Calculated properties

With r2SCAN+D3, we obtain for monoclinic Cs2ZnGe3S8 (space group P21/c, No. 14) (remark: it relaxed far from the starting structure) an a of 7.263 angstrom, a b lattice parameter of 16.979 angstrom, a lattice constant c of 15.250 angstrom and a β angle of 125.58 °. Calculations on orthorhombic EuF3 with revPBE+D3 yield an a of 6.672 angstrom, a b lattice parameter of 7.105 angstrom and a lattice constant c of 4.460 angstrom. Experimentally, it has a = 6.616, b = 7.013, c = 4.392 Å (diffraction, on the paper's own axes). Calculations on Rb2AgVS4 (space group Fddd) with vdW-DF3-opt2 yield an a of 5.758 angstrom, a b lattice parameter of 13.182 angstrom and a lattice constant c of 22.758 angstrom. As measured, Rb2AgVS4 (Fddd) has a = 5.82, b = 13.359, c = 23.184 Å (diffraction, on the paper's own axes). Calculations on kyawthuite (BiSbO4) with DFT (LDA) yield an a of 11.890 angstrom, a b lattice parameter of 4.896 angstrom, a lattice constant c of 5.421 angstrom and a β angle of 106.34 °. As measured, BiSbO4 (C2/c) has b = 4.878 Å (single crystal, single-crystal XRD, on the paper's own axes). Calculations on KSbSe2 (space group P-1) with r2SCAN-L yield an a of 6.510 angstrom, a b lattice parameter of 6.498 angstrom, a lattice constant c of 12.505 angstrom, a unit-cell parameter α of 98.31 °, a β angle of 98.97 ° and a unit cell angle ∠(a, b) of 102.38 °. With BLYP, we obtain for C15 HfV2 (space group Fd-3m) an a of 7.384 angstrom. Measurements on it find a = 7.387 Å (diffraction). With AM05, we obtain for PtCu3 (space group Pm-3m) an a of 3.664 angstrom. Experimentally, PtCu3 (Pm-3m) has a = 3.68 Å (cP4). With r2SCANh, we obtain for γ'-MoC (space group P63/mmc, No. 194) an a of 3.024 angstrom and a lattice constant c of 10.466 angstrom. In the lab, MoC (P63/mmc) shows a = 2.932, c = 10.97 Å (γ', TiAs type, 298 K). With PBE0, we obtain for Lu (space group P63/mmc) an a of 3.521 angstrom and a lattice constant c of 5.671 angstrom. In the lab, it shows a = 3.503 Å. Calculations on tetragonal PdSe (space group P42/mbc, No. 135) with DFT-PBEsol yield an a of 11.570 angstrom and a lattice constant c of 7.000 angstrom. In experiments on PdSe (P42/mbc), a = 11.565, c = 6.998 Å (153 K, diffraction). Calculations on orthorhombic BaLa2In2Se7 (space group Pbam, No. 55) with revTPSS yield an a of 12.150 angstrom, a b lattice parameter of 12.890 angstrom and a lattice constant c of 4.221 angstrom. Calculations on monoclinic P2Se5 (space group P21/c, No. 14) with PBE+D3 yield an a of 6.885 angstrom, a b lattice parameter of 19.843 angstrom, a lattice constant c of 5.551 angstrom and a β angle of 113.29 °. Calculations on YB4 (space group P4/mbm) with r2SCANh yield an a of 7.093 angstrom and a lattice constant c of 4.015 angstrom. Experimentally, it has a = 7.098, c = 4.018 Å (UB4 type, 298 K). Calculations on cubic GaNb4S8 (space group F-43m, No. 216) with DFT-PBE yield an a of 10.067 angstrom. Experiment gives it a = 9.987 Å (50 K, diffraction). Calculations on bertrandite (Be4Si2O7(OH)2) with vdW-DF3-opt2 yield an a of 8.712 angstrom, a b lattice parameter of 15.160 angstrom and a lattice constant c of 4.575 angstrom. In the lab, it shows a = 8.713, b = 15.268, c = 4.568 Å (diffraction, on the paper's own axes). With revPBE+D3, we obtain for B3 MgS an a of 5.600 angstrom. Experiment gives MgS (F-43m) a = 5.62 Å (zincblende).